First-principles data

monoclinic tricobalt tetraselenide (C2/c) by DFT (r2SCAN) → volume 16.9 Å³/atom [measured: Co3Se4 (C2/m): volume 16.40 Å³/atom (diffraction)]
tetragonal CoNdGe (P4/nmm) by DFT (r2SCAN) → volume 20.1 Å³/atom [measured: volume 19.38 Å³/atom (diffraction)]